Simulation summary

Q: What does LDA give for SnSi5C2Ge4 in Cm (+1.6% uniaxial strain along [100])?
A: The volume is 17.6 Å³ per atom.

Q: What does PBEsol give for SiCO4 in P2 (-1.2% biaxial strain in the (010) plane)?
A: The volume is 9.4 Å³ per atom.

Q: What does PBE+D4 give for TlGaSeTe in R3m?
A: The volume is 29.9 Å³ per atom.

Task: estimate the PBE result for β-FeB in Pnma.
Answer: volume 8.0 Å³ per atom
Experiment gives it a volume of 8.23 Å³/atom (300 K, diffraction).

Q: What does PET-OMat-S (machine-learned potential) give for HfZrNb2O8 in P2/m?
A: The volume is 10.9 Å³ per atom.

Q: What does PET-OMAD-S+D3(BJ) (machine-learned potential) give for Sc2Y2AlN5 in R3m?
A: The volume is 11.5 Å³ per atom.

Task: estimate the PBE result for α-strontium disilicide.
Answer: volume 23.4 Å³ per atom
In the lab, SrSi2 (P4132) shows a volume of 23.04 Å³/atom (diffraction).

Task: estimate the EAM (force field) result for silver in R-3m.
Answer: volume 17.1 Å³ per atom
In the lab, Ag (Fm-3m) shows a volume of 16.87 Å³/atom (diffraction).